First-principles data

crystal	symmetry	system	experimental value	theory	remark	result
Ti2AlSiGe	#44	-	-	optPBE-vdW	-	V/N 15.9 Å³ per atom
InB4NSb4	#160	-	-	r2SCAN+SOC	-	ΔH_f 0.21 eV atom⁻¹
ZrPdGe	P63mc	-	-	PBEsol	-	ΔH_f -0.89 eV atom⁻¹
Bi4Sb2S3	P-3m1	-	-	sX-LDA	-	theoretical direct gap E_g,dir 0.831 eV; m_h* (harmonic average over directions) 0.195 m_0
KCdSbCl6	#149	-	-	SCAN	doubtful	m_h* (harmonic average over directions) 5.599 m_0
SrO2	C2/c	-0.75% biaxial strain in the (001) plane	-	r2SCAN	-	lowest q = 0 optical phonon frequency ν_opt (minus sign if imaginary) 107.6 1/cm; κ_l,avg (300 K) 4.124 W/mK; orientation-averaged phonon thermal conductivity at 300 K for isotopically pure material 4.130 W/mK
CsScC2S6	R-3	-	-	r2SCAN	doubtful	m_h* (harmonic average over directions) 1.260 m_0
AlWO4	#65	-	AlWO4 (C2/m): volume = 9.78 Å³/atom (diffraction)	MACE-MPA-0 (machine-learned potential)	doubtful: it relaxed to a cell whose proportions differ from the given one's by over 8%	V/N 10.6 Å³ per atom